Simulation summary

## BaSCNCl in P2_1/m
r2SCAN results
volume: 24 Å³/atom
observed: volume 23.32 Å³/atom (diffraction)

## InPd5 in P-62m
r2SCAN results
volume: 16 Å³/atom

## LiCrW2O8 in C2/c
r²SCAN+U results
volume: 11 Å³/atom

## PdNi3Sr2Ge4 in P-4m2
r2SCAN results
volume: 18 Å³/atom

## hcp Al in P6_3/mmc
r2SCAN results
volume: 16 Å³/atom
observed: Al (Fm-3m): volume 16.41 Å³/atom (diffraction)

## K3EuV2O8 in P21/m
r2SCAN results
volume: 16 Å³/atom
observed: volume 15.62 Å³/atom (diffraction)

## Sn2InSr2 in P4/mnc
r2SCAN results
volume: 32 Å³/atom

## V10Ca3O25 in P1
r²SCAN+U results
volume: 13 Å³/atom